Simulation summary

| Compound | Symmetry | System | Method | Atomic volume [A^3/atom] | experiment |
|---|---|---|---|---|---|
| Ba2ZnB6O12 | #148 | - | PBE | 12.0 | Ba2ZnB6O12 (P-1): volume = 12.31 Å³/atom (diffraction) |
| NbMoN2 | #187 | - | PET-OMAD-S (machine-learned potential) | 10.2 | - |
| WNi | #123 | (001)-plane biaxial strain: +0.8% | PBEsol | 13.1 | - |
| ordered Ca0.5Sr0.5ZrO3 | #65 | - | PBEsol | 13.4 | - |
| NbW6 | #12 | (001)-plane biaxial strain: +3% | PBE | 17.0 | - |
| rhombohedral BFO | #161 | (0001)-plane biaxial strain: -2.25% | MACE-MPA-0 (machine-learned potential) | 12.7 | unstrained BiFeO3 (R3c): volume = 12.48 Å³/atom (diffraction) |
| Be3Cd4SeTe6 | #8 | - | PET-MAD-S 1.6 (machine-learned potential) | 28.3 | - |
| Ge2Sb2Te5 | Cm | - | LDA | 29.3 | - |